| crystal | symmetry | system | theory | remark | result | experiment |
|---|---|---|---|---|---|---|
| CuAl3 | P-3m1 | In substituting for Al (site 5 of 7), 8.33% In | r²SCAN | - | density of states N(E) averaged over approximately EF ± 0.4 eV 0.336 states/eV per atom | - |
| Ga₂STe₂ | Imm2 | neutral sulfur interstitial, 35-atom cell, μi = μi(pure element) | HSE | doubtful: it includes the strain energy of another functional's geometry | E_f 1.13 eV | - |
| LaI3 | Cmcm | sheet, 1 layer | r2SCAN+D4 | - | cleaving energy 0.17 J/m2 | - |
| A15 V3Sn | Pm-3n | In substituting for V, 1 in 24 | r²SCAN | - | substitution energy E_sub 0.88 eV | - |
| Zr3TiMo2N6 | C2/m | - | r2SCAN+D3(BJ) | - | mean atomic volume 11.2 Å^3/atom | - |
| GaAl3Sb4 | P3m1 | Si substituting for Ga, 1 in 4 | r²SCAN | - | substitution energy E_sub 1.56 eV | - |
| Zr₃Ti₂Zn | P4/mmm | - | GGA-PBEsol | - | density of states N(E) averaged over approximately EF ± 0.2 eV 1.303 states/eV per atom | - |
| Cd2HgS2Te | I-4m2 | Sb substituting for Te, 1 in 5 | MS1 | - | net spin magnetization integrated over the cell 1 μB; largest single-site spin moment (m_max) 0.170 μB | - |
| ScZr₅N₆ | C2/m | hafnium on the zirconium site (site 3 of 3), substituted fraction x = 1/15 | GGA-PBEsol | - | density of states N(E) averaged over approximately EF ± 0.4 eV 0.300 states/eV per atom | - |
| Y₃CuAl₅ | P-62m | - | PET-MAD-S 1.6 (machine-learned potential) | - | minimum optical phonon frequency ω_min at the Γ point (imaginary modes negative) 113.0 cm⁻¹ | - |
| Al₃PAs₂ | I-4m2 | (100) slab, d_slab = 7.9 Å | HSE | - | calculated minimum direct energy gap 2.338 eV | - |
| SnPtS₃Te | P3m1 | nitrogen on the sulfur site (site 2 of 3), substituted fraction x = 1/12 | SevenNet-l3i5 (machine-learned potential) | doubtful: it includes the strain energy of another functional's geometry | substitution energy E_sub 3.06 eV | - |
| TiPd2O6 | P-31m | - | SevenNet-0 (machine-learned potential) | - | mean atomic volume 10.9 Å^3/atom | - |
| ZrFeNiSi₂ | I-4m2 | neutral antisite nickel on the zirconium sublattice, 25-atom supercell | GGA-PBEsol | - | density of states N(E) averaged over approximately EF ± 0.4 eV 0.656 states/eV per atom | - |
| HfCoSi | P4/nmm | (100) slab, d_slab = 7.4 Å | LDA | doubtful: it includes the strain energy of another functional's geometry | E_surf 2.91 J/m2 | - |
| B₃Si | Imma | neutral boron interstitial, 32-atom supercell | LDA | - | calculated width of the largest electronic gap close to EF 0.696 eV; calculated highest occupied to lowest unoccupied eigenvalue gap 0.000 eV | undoped B3Si (Imma): band gap 2.0 eV (diffuse reflectance) |
| MgIrAgIn | F-43m | (110) slab, d_slab = 4.6 Å | r²SCAN | - | E_surf 1.04 J/m2 | - |
| HfGeO₄ (hafnium germanate) | P-42₁m | - | r²SCAN | - | directionally averaged hole effective mass (harmonic mean) 1.997 m0 | - |
| Ti₃Se₂ | I4/mmm | - | rVV10 | - | density of states N(E) averaged over approximately EF ± 0.2 eV 0.518 states/eV per atom; shear modulus (VRH average) 37.61 GPa; VRH Young's modulus 92.83 GPa; c11 179.5 GPa; c12 76.24 GPa; c13 16.47 GPa | - |
| TiOBr | Pmmn | Cl substituting for Br, 1 in 8 | r2SCAN+D3(BJ) | doubtful: the cells may differ in a second way, such as a distortion that only some of them made, so their differences needn't come from the stated change | substitution energy E_sub -0.61 eV | - |
| AgInSe₂ (silver indium selenide) | R-3m | ruthenium on the silver site, substituted fraction x = 1/13 | r²SCAN | - | lattice parameter a 3.970 Å; c lattice constant 19.76 Å; mean dopant–neighbour distance over the 6 closest atoms 2.553 Å; relative change in mean atomic volume -0.340 % | - |
| Fe₃N₂ | Pnma | (001) slab, d_slab = 22.0 Å | HSE | - | calculated VBM–CBM gap 0.00 eV | - |
| Pd₅Zn₆ | C2/m | (110) slab, d_slab = 10.5 Å | HSE | - | workfunction 4.02 eV | - |
| CoPdCuSn | P3m1 | aluminum on the cobalt site, substituted fraction x = 1/9 | r2SCAN+rVV10 | doubtful | substitution energy E_sub -1.40 eV | - |
| Fe₃Co₃Pt₂Ni₂ | P4mm | (110) slab, d_slab = 3.9 Å | HSE | doubtful | workfunction 4.83 eV | - |
| Nb₈Au | I4/mmm | (101) slab, d_slab = 6.4 Å | GGA-PBEsol | - | E_surf 2.62 J/m2 | - |
| CuAg₃Cd₂Sn₂Se₈ | C2 | - | HSE | - | calculated VBM–CBM gap 0.63 eV | - |
| Ti₄In₂C | I4₁/amd | - | HSE12s | - | calculated VBM–CBM gap 0.00 eV | - |
| Mg₄LaZn₈ | C2/m | neutral antisite zinc on the magnesium sublattice (site 1 of 2), 26-atom cell, μi = μi(pure element) | vdW-DF | doubtful: it includes the strain energy of another functional's geometry | E_f -0.05 eV | - |
| AgAl5 | P-3m1 | Pb substituting for Al (site 1 of 3), 1 in 20 | HSE | - | density of states N(E) averaged over approximately EF ± 0.4 eV 0.336 states/eV per atom | - |
| Sc₃As₂Se | C2/c | - | GGA-PBEsol | - | ΔHf -1.55 eV atom⁻¹ | - |
| GeSiO₄ | P2₁/c | - | SevenNet-l3i5+D3(BJ) (machine-learned potential) | - | mean atomic volume 8.6 Å^3/atom | - |